DFT results

We ran r2SCAN+rVV10 on Y5Sc3Sb8 in R-3m and found that its modulus of rigidity (G) is 40.5 GPa, its Young's modulus of elasticity is 101 GPa, its Poisson's ratio ν is 0.25, its crystallographic density Dx is 5.78 g/cm3, its inverse volume compressibility is 67.5 GPa and its elastic anisotropy (universal index) is 1.1.
When Fe7(AsO4)6 in P-1 is calculated with r2SCAN+U, the maximum spin moment within an atomic sphere is 3.95 μB.
We ran DFT (r2SCAN) on Mg5Ag4In4 in I4/m, no. 87 and found that its partial DOS of Ag 4d states at EF per eV and Ag atom is 0.043, its partial DOS of In 5s states at EF per eV and In atom is 0.14 and its partial DOS of In 5p states at EF per eV and In atom is 0.45.
We ran r2SCAN+rVV10 on Ag3CdCl8 in C2/m and found that its zz component of the Cd electric-field-gradient tensor in its principal axis system is 8.46 ×10²¹ V/m² and its EFG asymmetry (Cd) is 0.39.
When La2Au3Zn4Al in P-4m2, no. 115 is calculated with DFT (r2SCAN), the stiffness matrix element C11 is 116 GPa, the stiffness matrix element C12 is 69.1 GPa, the stiffness matrix element C13 is 84.5 GPa, the stiffness matrix element C33 is 119 GPa, the stiffness matrix element C44 is 35.1 GPa and the stiffness matrix element C66 is 12.9 GPa.
We ran DFT (r2SCAN) on α-SrSiO3 in C2/c and found that its bulk elastic modulus is 80 GPa. When SrSiO3 (Pm-3m) is measured, the bulk modulus is 211 GPa (diamond-anvil cell P-V data).
When MoIr5 in P-62m is calculated with DFT (r2SCAN), the partial DOS of Mo 4d states at EF per eV and Mo atom is 0.36 and the partial DOS of Ir 5d states at EF per eV and Ir atom is 0.70.
When LiUO2(AsO4)·4H2O in P4/n, no. 85 is calculated with r2SCAN+rVV10, the density of states effective mass for electrons is 41 m₀, the effective conduction band density of states (300 K) is 6.6e+21 cm⁻³, the gap to the next-higher conduction band is 0.00 eV, the hole effective mass is 27 m₀, the effective mass of holes within the layers is 27 m₀ and the hole DOS mass mdh is 16 m₀.